## HfTi$_2$S$_5$Se [P3m1], on the lattice of HfZr2S5Se
HISS results
calculated smallest direct gap: 1.165 eV

## wurtzite GaP [P6$_3$mc], +1.5% biaxial strain in the (11-20) plane
MS2 results
calculated smallest direct gap: 1.813 eV
measured: GaP (P63mc): band gap 2.19 eV (nanostructure, film, 10 K, photoluminescence excitation)